DFT results

| compound | space group | case | method | cell volume per atom [Å3/atom] | lab value |
|---|---|---|---|---|---|
| Ca₂Ag₂CuNi₇ | No. 6 | - | MACE-MPA-0 (machine-learned potential) | 14.4 | - |
| Cs₄ZnCdSb₂H₂ | No. 6 | ε_[001] = +0.5%, uniaxial | r²SCAN | 37.8 | - |
| RbAgF3 | I4/mcm | - | PBEsol | 16.3 | volume 16.94 Å³/atom (diffraction) |
| Hf2Ti7C6 | P1 | - | r²SCAN | 12.8 | - |